Calculations on Pd2Ni2GeSi in No. 99 with DFT-r2SCAN yield a unit-cell edge length a of 3.569 Å, a unit-cell edge length c of 6.145 Å, a density ρ of 9.140 g/cm^3 and an average nearest-neighbor distance ⟨d_NN⟩ of 2.344 Å.
As measured, CuWO4 (P-1) has a = 4.709, b = 5.845, c = 4.884 Å (triclinic cuproscheelite, powder x-ray diffraction, on the paper's own axes) and a density of 7.79 g/cm³ (distorted wolframite, single crystal, X-ray density, X-ray diffraction). Calculations on triclinic copper tungstate with DFT-r2SCAN yield a unit-cell edge length a of 4.691 Å, a cell parameter along the b axis of 4.897 Å, a unit-cell edge length c of 5.875 Å, a density ρ of 7.742 g/cm^3, an average nearest-neighbor distance ⟨d_NN⟩ of 1.854 Å and a d_min(O–first shell) of 1.787 Å.
With r2SCAN+D3(BJ), we obtain for Ti2PtSe6 in C2/m (at 6 GPa) a unit-cell edge length a of 15.06 Å, a cell parameter along the b axis of 3.520 Å, a unit-cell edge length c of 7.032 Å, a density ρ of 7.094 g/cm^3 and an average nearest-neighbor distance ⟨d_NN⟩ of 2.502 Å.
Calculations on HgZn3S4 in No. 156 with DFT-r2SCAN yield a unit-cell edge length a of 3.882 Å, a unit-cell edge length c of 12.89 Å, a density ρ of 5.182 g/cm^3, an average nearest-neighbor distance ⟨d_NN⟩ of 2.353 Å, a d_min(S–first shell) of 2.314 Å and a maximum first-shell bond length around sulfur of 2.522 Å.
With DFT-PBEsol, we obtain for TiCu6Al in No. 25 a unit-cell edge length a of 4.264 Å, a cell parameter along the b axis of 5.087 Å, a unit-cell edge length c of 4.505 Å, a density ρ of 7.753 g/cm^3 and an average nearest-neighbor distance ⟨d_NN⟩ of 2.522 Å.
Experimentally, HoCo3B2 (P6/mmm) has a = 5.026 Å (298 K). Calculations on HoCo3B2 in No. 191 with DFT-PBEsol yield a unit-cell edge length a of 4.938 Å, a unit-cell edge length c of 2.959 Å, a density ρ of 9.653 g/cm^3 and an average nearest-neighbor distance ⟨d_NN⟩ of 2.187 Å.
With DFT-r2SCAN, we obtain for Nb3Ru4In in No. 166 ((0001) plane strained biaxially by -1.5%) a unit-cell edge length a of 4.404 Å, a unit-cell edge length c of 22.34 Å, a density ρ of 10.59 g/cm^3, an average nearest-neighbor distance ⟨d_NN⟩ of 2.688 Å, a d_min(Nb–first shell) of 2.675 Å and a maximum first-shell bond length around niobium of 3.160 Å.
Calculations on Zr6FeGaSn in No. 174 ((0001) plane strained biaxially by -1%) with DFT-r2SCAN yield a unit-cell edge length a of 7.867 Å, a unit-cell edge length c of 3.426 Å, a density ρ of 7.159 g/cm^3, an average nearest-neighbor distance ⟨d_NN⟩ of 2.756 Å, a d_min(Sn–first shell) of 3.026 Å and a maximum first-shell bond length around tin of 3.426 Å.
When TiO2 (I41/amd) is measured, a = 3.79, c = 9.51 Å (anatase) and the density is 3.8 g/cm³ (anatase). With DFT-HSE06, we obtain for anatase TiO2 in I41/amd a unit-cell edge length a of 3.763 Å, a unit-cell edge length c of 9.601 Å, a density ρ of 3.903 g/cm^3, an average nearest-neighbor distance ⟨d_NN⟩ of 1.928 Å, a d_min(O–first shell) of 1.928 Å and a maximum first-shell bond length around oxygen of 1.979 Å.
With HSE06+D3, we obtain for C6H6BFO2 in No. 14 a unit-cell edge length a of 5.625 Å, a cell parameter along the b axis of 4.961 Å, a unit-cell edge length c of 22.06 Å, a density ρ of 1.510 g/cm^3, an average nearest-neighbor distance ⟨d_NN⟩ of 1.128 Å and a lattice angle β of the conventional cell of 89.92 degrees.
Calculations on MgGeSbAs in No. 5 (C2 chemical order, 67% hetero-pairs) with DFT-r2SCAN yield a unit-cell edge length a of 8.745 Å, a cell parameter along the b axis of 11.65 Å, a unit-cell edge length c of 6.252 Å, a density ρ of 4.377 g/cm^3 and an average nearest-neighbor distance ⟨d_NN⟩ of 2.555 Å.
Calculations on Cd3Ni4Si in No. 123 (pressure: 9 GPa) with DFT-r2SCAN yield a unit-cell edge length a of 2.796 Å, a unit-cell edge length c of 13.35 Å, a density ρ of 9.554 g/cm^3, an average nearest-neighbor distance ⟨d_NN⟩ of 2.531 Å and an average Cd-site bond length (12 nearest neighbors) of 2.718 Å.
Calculations on HfTi2Te6 in No. 162 ((0001) plane strained biaxially by +2.4%) with r2SCAN+D3(BJ) yield a unit-cell edge length a of 6.828 Å, a unit-cell edge length c of 6.504 Å, a density ρ of 6.575 g/cm^3, an average nearest-neighbor distance ⟨d_NN⟩ of 2.808 Å, a d_min(Hf–first shell) of 2.866 Å and a maximum first-shell bond length around hafnium of 2.866 Å.
Calculations on NaLi2AgI4 in No. 121 with DFT-HSE06 yield a unit-cell edge length a of 6.640 Å, a unit-cell edge length c of 13.24 Å, a density ρ of 3.711 g/cm^3 and an average nearest-neighbor distance ⟨d_NN⟩ of 2.835 Å.
When FePt3 (L1_2, Pm-3m) at ambient pressure is measured, a = 3.88 Å. When FePt3 (isoferroplatinum, Pm-3m) at ambient pressure is measured, the density is 18.42 g/cm³ (calculated from X-ray cell). Calculations on L12 FePt3 in Pm-3m (at 7.5 GPa) with DFT-r2SCAN (remark: not the ground state) yield a unit-cell edge length a of 3.854 Å, a density ρ of 18.60 g/cm^3, an average nearest-neighbor distance ⟨d_NN⟩ of 2.725 Å, a d_min(Pt–first shell) of 2.725 Å, a maximum first-shell bond length around platinum of 2.725 Å and a volume strain ε_V of -2.806 %.
Calculations on Sc4RuCo in No. 123 ((001) plane strained biaxially by +1%) with DFT-PBEsol yield a unit-cell edge length a of 3.180 Å, a unit-cell edge length c of 11.27 Å, a density ρ of 4.951 g/cm^3, an average nearest-neighbor distance ⟨d_NN⟩ of 2.699 Å, a d_min(Ru–first shell) of 2.714 Å and a maximum first-shell bond length around ruthenium of 2.714 Å.
Calculations on Sn2Si4GeC in No. 6 (pressure: 6 GPa) with DFT-r2SCAN yield a unit-cell edge length a of 6.584 Å, a cell parameter along the b axis of 3.816 Å, a unit-cell edge length c of 6.659 Å, a density ρ of 4.599 g/cm^3, an average nearest-neighbor distance ⟨d_NN⟩ of 2.167 Å and a d_min(Si–first shell) of 1.908 Å.
Experimentally, unstrained BiFeO3 (R3c) has a density of 8.31 g/cm³ (polycrystal, pycnometer). Experimentally, unstrained BiFeO3 (trigonal, R3c) has a = 5.588, c = 13.867 Å. With DFT-HSE06, we obtain for rhombohedral BiFeO3 in R3c (+2% biaxial strain in the (11-20) plane) a unit-cell edge length a of 5.646 Å, a unit-cell edge length c of 14.26 Å, a density ρ of 8.046 g/cm^3, an average nearest-neighbor distance ⟨d_NN⟩ of 1.994 Å, a d_min(Bi–first shell) of 2.197 Å and a maximum first-shell bond length around bismuth of 2.649 Å.
With DFT-r2SCAN, we obtain for MoPd4 in No. 87 ((001) plane strained biaxially by +3%) a unit-cell edge length a of 6.401 Å, a unit-cell edge length c of 3.704 Å, a density ρ of 11.41 g/cm^3, an average nearest-neighbor distance ⟨d_NN⟩ of 2.709 Å, a d_min(Pd–first shell) of 2.709 Å and a maximum first-shell bond length around palladium of 2.950 Å.
As measured, BaBiO3 (monoclinic distorted perovskite, C2/m) has a = 6.182, b = 6.136, c = 8.663 Å (ceramic, 300 K, X-ray powder diffraction, on the paper's own axes). As measured, unstrained BaBiO3 (orthorhombic) has a density of 7.88 g/cm³. Calculations on monoclinic BaBiO3 in C2/m (+1.5% biaxial strain in the (001) plane) with DFT-r2SCAN yield a unit-cell edge length a of 10.81 Å, a cell parameter along the b axis of 6.249 Å, a unit-cell edge length c of 6.192 Å, a density ρ of 7.752 g/cm^3, an average nearest-neighbor distance ⟨d_NN⟩ of 2.268 Å and a d_min(Ba–first shell) of 2.690 Å.
With HSE06+D3, we obtain for ScSbSe3 in P21/m (-0.8% biaxial strain in the (001) plane) a unit-cell edge length a of 6.933 Å, a cell parameter along the b axis of 3.849 Å, a unit-cell edge length c of 9.861 Å, a density ρ of 5.095 g/cm^3, an average nearest-neighbor distance ⟨d_NN⟩ of 2.665 Å and a d_min(Sc–first shell) of 2.699 Å.
With DFT-r2SCAN, we obtain for K2Ga2O2TeS in No. 25 a unit-cell edge length a of 3.343 Å, a cell parameter along the b axis of 4.005 Å, a unit-cell edge length c of 13.77 Å, a density ρ of 3.686 g/cm^3 and an average nearest-neighbor distance ⟨d_NN⟩ of 2.235 Å.
With DFT-r2SCAN, we obtain for Hf3TiPt6 in Amm2 a unit-cell edge length a of 4.842 Å, a cell parameter along the b axis of 4.844 Å, a unit-cell edge length c of 14.59 Å, a density ρ of 17.02 g/cm^3, an average nearest-neighbor distance ⟨d_NN⟩ of 2.719 Å and a d_min(Ti–first shell) of 2.671 Å.
Calculations on Sr2PdAl in No. 160 with DFT-r2SCAN yield a unit-cell edge length a of 4.381 Å, a unit-cell edge length c of 25.00 Å, a density ρ of 3.700 g/cm^3 and an average nearest-neighbor distance ⟨d_NN⟩ of 2.934 Å.